Benchmark for Co3B (Pnma)

Net moment
- lab: 0.84 μB (saturation moment per atom, printed per 3d atom)
- lab: 0.833 μB (saturation moment per atom, Fe3C type)
- lab: 0.825 μB/atom (at a low temperature, on a bulk sample)
- calculated, HSE06: 1.241 μB/atom
- calculated, SCAN+rVV10: 1.038 μB/atom
- calculated, LDA: 0.774 μB/atom
- calculated, PBE: 0.887 μB/atom
- calculated, PBEsol: 0.846 μB/atom
- calculated, r²SCAN: 1.062 μB/atom
- calculated, r²SCAN+rVV10: 1.032 μB/atom
- calculated, optB86b-vdW: 0.82 μB/atom

Volume
- lab: 9.54 Å³/atom (diffraction)
- calculated, PET-OMat-S (machine-learned potential): 9.355 Å³/atom
- calculated, MACE-MPA-0 (machine-learned potential): 9.318 Å³/atom
- calculated, PBE: 9.37 Å³/atom
- calculated, r²SCAN: 9.24 Å³/atom
- calculated, PBEsol: 9.015 Å³/atom
- calculated, SevenNet-l3i5 (machine-learned potential): 9.396 Å³/atom

Density
- lab: 8.13 g/cm³ (orthorhombic)
- calculated, PBEsol: 8.638 g/cm³
- calculated, r²SCAN: 8.43 g/cm³
- calculated, PBE: 8.31 g/cm³

Band gap
- lab: 0 eV (a metal, no gap)
- calculated, r²SCAN+rVV10: 0.00 eV
- calculated, SCAN+rVV10: 0.00 eV
- calculated, LDA: 0.00 eV
- calculated, PBE: 0.00 eV
- calculated, HSE06: 0.00 eV
- calculated, PBEsol: 0.00 eV
- calculated, r²SCAN: 0.00 eV
- calculated, PBEsol+DMFT: 0.00 eV
- calculated, optB86b-vdW: 0.00 eV